We ran GGA-PBE on monoclinic germanium monophosphide (remark: it relaxed far from the starting structure) and found that its ΔHf is -0.02 eV per atom. When it is measured, the formation enthalpy is -0.109 eV/atom (298.15 K).

When zinc monoxide is calculated with LAK (remark: without LO-TO splitting), the ω_max(Γ) is 537 cm-1. In experiments on it, the highest zone-centre phonon is 551.7 cm⁻¹ (single crystal, 10 K, inelastic neutron scattering).

We ran HSE06+D3 on Ag3PO4 (P-43n) and found that its theoretical direct band gap is 1.93 eV.

When the yttrium nickel germanide YNiGe₃ (Cmmm) is calculated with GGA-PBEsol, the ΔHf is -0.66 eV per atom.

When the neodymium nickel boride Nd₃Ni₁₃B₂ (P6/mmm) is calculated with vdW-DF-cx, the compressional wave velocity vp is 5.53 km s⁻¹, the shear wave velocity is 2.96 km s⁻¹ and the θ_Debye is 420 K. In the lab, Nd3Ni13B2 (P6/mmm) shows a Debye temperature of 285.9 K (calorimetric).

When barium titanium germanate (Cmm2) is calculated with r²SCAN, the ΔHf is -2.70 eV per atom.

When BiSeI (Pnma) (on the r2SCAN+rVV10 structure) is calculated with CAM-B3LYP, the theoretical Eg is 4.56 eV. In the lab, it shows an optical gap of 1.3 eV (light polarised E parallel to c).

When KPb2Cl5 (P21/c) is calculated with rVV10, the length of lattice vector a is 8.859 Å, the lattice constant b is 7.935 Å, the cell length c is 12.573 Å and the β angle is 89.97 degrees.